DFT results

AuCu3O2 in R-3m, #166, at 2.5 GPa / WC / hole effective mass mh* harmonically averaged over directions: 1.148 m0
monoclinic indium(II) selenide / PBE+D3 (remark: doubtful: it relaxed to a cell whose proportions differ from the given one's by over 8%) / E − E(P63/mmc): 0.39 meV atom⁻¹
Pb4SnS2Te3 in C2/m, +1% biaxial strain in the (001) plane, other dimensions held / DFT-LDA (remark: doubtful: the gap is so narrow that the bands may be crossed or inverted) / computed electronic band gap: 0.07 eV
PdNi in P-3m1, #164 / DFT (PBEsol) / mean atomic volume: 12.7 A^3/atom
rocksalt stannous sulfide in Fm-3m, #225 / MACE-MPA-0 (machine-learned potential) / mean atomic volume: 25.1 A^3/atom; vs experiment: volume 24.39 Å³/atom (diffraction)
CsRbSr2I6 in P4/mmm, at 4 GPa / DFT (PBEsol) / mean atomic volume: 42.5 A^3/atom
LaCoAgSi2 in I-4m2 / PET-OMat-S (machine-learned potential) / frequency of the lowest Γ-point optical mode (negative values denote imaginary frequencies): 113.1 cm⁻¹
lithium hexafluoromanganate(IV) in P-31c, #163, +4.5% uniaxial strain along [0001] / DFT (PBE) / computed electronic band gap: 2.48 eV
Pb2SSe in P4/mmm, #123, +2.4% biaxial strain in the (001) plane / PET-MAD-S 1.6 (machine-learned potential) / mean atomic volume: 29.3 A^3/atom
cubic perovskite lanthanum iron oxide / HSE06 hybrid DFT / maximum site-projected spin moment: 4.259 Bohr magnetons; vs experiment: LaFeO3 (orthorhombic perovskite, Pnma): ordered moment 3.9 μB (for Fe)
zirconium(III) nitride in Fm-3m, #225, on the lattice of TiN / PET-OMat-S (machine-learned potential) / G_VRH: 168.6 GPa / Hill-averaged Young's modulus: 464.8 GPa / second-order elastic constant C11: 1363 GPa / second-order elastic constant C12: 275.1 GPa / second-order elastic constant C44: 55.37 GPa / polycrystalline Poisson's ratio ν (Hill average): 0.379; vs experiment: unstrained ZrN (fcc, Fm-3m): Young's modulus 510 GPa; unstrained ZrN (rock salt, Fm-3m): shear modulus 153 GPa (average shear modulus)
Ti2CuAl in Cmmm, #65, at 6 GPa / optB88-vdW / mean atomic volume: 14.6 A^3/atom
tin(II) oxide, 2D sheet / RPBE / computed direct band gap: 2.899 eV
In2GaAlSb4 in R3m / MACE-MPA-0 (machine-learned potential) / frequency of the lowest Γ-point optical mode (negative values denote imaginary frequencies): 30.71 cm⁻¹
bismuth(III) fluoride in Pm-3m, #221 / r2SCAN meta-GGA / second-order elastic constant C44: 6.30 GPa / polycrystalline Poisson's ratio ν (Hill average): 0.353
VNbO4 in Cmmm / DFT (PBEsol) / total magnetic moment per atom: 0.30 μB/atom
silicon(IV) oxide in P1, #1, -2% biaxial strain in the (001) plane / non-SCC DFTB (tight binding) / mean atomic volume: 15.7 A^3/atom; vs experiment: unstrained SiO2 (P1): volume 14.74 Å³/atom (diffraction)
SnGe3TeSe3 in Pm, #6 / optB86b-vdW / electron effective mass: 0.39 m0
orthorhombic calcium titanium trioxide, -1% uniaxial strain along [001] / rigid-ion Morse (force field) / mean atomic volume: 11.2 A^3/atom; vs experiment: unstrained CaTiO3 (Pnma): volume 11.17 Å³/atom (298 K, diffraction)
PdRuSi in P-62m, #189, +2% biaxial strain in the (0001) plane / WC / total magnetic moment per atom: 0.11 μB/atom
KBiZr2O6 in Amm2, #38 / DFT (PBE) / computed direct band gap: 3.853 eV
W4Mo3N7 in P-6m2, #187, -1.2% biaxial strain in the (11-20) plane / DFT (PBE) / electronic DOS in a window of about ±0.4 eV centered on the Fermi energy: 0.541 states/eV per atom
Ti2HfCN2 in Imm2, #44 / DFT (PBEsol) / cell length a: 3.082 angstrom / b-axis length: 4.334 angstrom / cell length c: 9.240 angstrom / crystallographic density Dx: 8.455 g/cm3 / average distance from each atom to its closest neighbor: 2.135 angstrom
Hf5CN4 in R-3m, #166 / PET-MAD-S 1.6 (machine-learned potential) / frequency of the lowest Γ-point optical mode (negative values denote imaginary frequencies): 75.07 cm⁻¹